First-principles data

Crystal & Symmetry & System & experiment & Functional & Cell volume per atom [Å3/atom] \\
\hline
rhombohedral Cs2Pb(SeO3)2 & No. 166 & - & - & HSE06 hybrid DFT & 21.1 \\
CoO2 & I-42d & - & CoO2 (Cm): volume 10.12 Å³/atom (diffraction) & r2SCAN meta-GGA & 18.8 \\
Ba2BeBiN & P21/m & no spin & - & r²SCAN+rVV10 & 34.1 \\
tetragonal lutetium oxychloride (LuOCl) & No. 129 & - & - & DFT (PBE) & 19.6 \\